First-principles data

crystal, symmetry, case, theory, remark, result, lab value
hafnium diarsenide, P4/nmm, -, LDA (VWN), -, density of states within about 0.2 eV of the Fermi level 0.306 states/eV per atom, -
Mg3Au3Ge, R-3m, -, AM05, -, formation energy -0.30 eV per atom, -
cubic perovskite BaRuO3, Pm-3m, -, r²SCAN, doubtful, volume 13.0 Å³ per atom, BaRuO3 (R-3m): volume 13.78 Å³/atom (diffraction)
ZnIn3AsSe4, P1, -, PBEsol, -, volume 27.1 Å³ per atom, -
NiAs-type MgTe, P63/mmc, -, LDA, doubtful: it includes the strain energy of another functional's geometry, energy relative to the zinc blende structure -23.86 meV/atom, -
Sr2MgS3, P-3m1, constrained to the Ca2MgS3 lattice, HSE06, -, theoretical smallest direct gap 3.937 eV, -
wurtzite aluminium phosphide, P6_3mc, ε_biax = +1.6% in the (0001) plane, HSE06, -, theoretical band gap 2.61 eV, "unstrained AlP (zincblende, F-43m): band gap 2.42 eV (300 K, indirect)"
V3Ag, Cmmm, -, HSE12s, doubtful: it relaxed to a cell whose proportions differ from the given one's by over 8%, bulk modulus 172 GPa, -
SnGeSe4, C2/m, +0.75% biaxial strain in the (100) plane, N12-SX, -, theoretical smallest direct gap 1.079 eV, -
Hg2MgZn3S6, Cm, +2.25% [001]/[010] shear strain, r²SCAN, -, energy relative to the unstrained cell 0.770 meV/atom; shear stress 0.496 GPa, -
D022 NbPd3, I4/mmm, +5.4% shear strain between [110] and [001], WC, -, lowest optical phonon at the zone centre (negative if imaginary) 139.3 cm⁻¹, -
weberite-type Y3TaO7, C222_1, -, PBEsol, -, formation energy -3.49 eV per atom, -
BeMgZn2S4, P-42m, -, PET-OMat-S+D3(BJ) (machine-learned potential), -, transverse speed of sound in a polycrystal 3.185 km/s; elastic Debye temperature 400.3 K, -
SeOF2, P1, at 2 GPa, r2SCAN+D3(BJ), without LO-TO splitting, highest zone-center phonon frequency 1006 cm⁻¹, -
monoclinic aluminium niobate, -, -, PET-MAD-S 1.6 (machine-learned potential), -, volume 11.8 Å³ per atom, -
YPt2Al, R-3m, -, PBEsol, -, resistivity at 300 K 13.2 μΩ cm, -
TiCo2Ge, Fm-3m, +2% biaxial strain in the (110) plane, mTASK, doubtful, density of states within about 0.2 eV of the Fermi level 0.168 states/eV per atom; mean Fermi velocity 4.925 10⁵ m/s; spin polarisation near the Fermi level 99.42 %; largest spin moment on one atom 1.366 μB, -
TiIrCuGa, F-43m, -, MACE-MPA-0 (machine-learned potential), -, formation energy -0.51 eV per atom, -
CoAuSn4, P4/mmm, -, MACE-MPA-0 (machine-learned potential), without LO-TO splitting, highest zone-center phonon frequency 167 cm⁻¹, -
NiPt2Co, P4/mmm, -, PBEsol+SOC, -, "density of states within about 0.4 eV of the Fermi level 1.381 states/eV per atom; largest spin moment on one atom 1.893 μB; largest orbital moment on one atom, in size 0.118 μB", -
Ba2SiF8, C2/m, -, HSE06, -, theoretical smallest direct gap 8.464 eV, -
TaNbCo2Ge2, P-4m2, -, HSE06, -, lattice constant a 3.990 Å; lattice constant c 5.642 Å; density 9.927 g/cm³; mean distance to the nearest neighbour 2.443 Å; mean distance from Ge to its 4 nearest neighbours 2.443 Å, -
NbCu, Cmcm, -, LDA, doubtful, mean Fermi velocity 4.108 10⁵ m/s, -
SrCaAl2Si2O8F2, C2, -0.75% biaxial strain in the (010) plane, PBEsol, -, static dielectric constant 9.7, -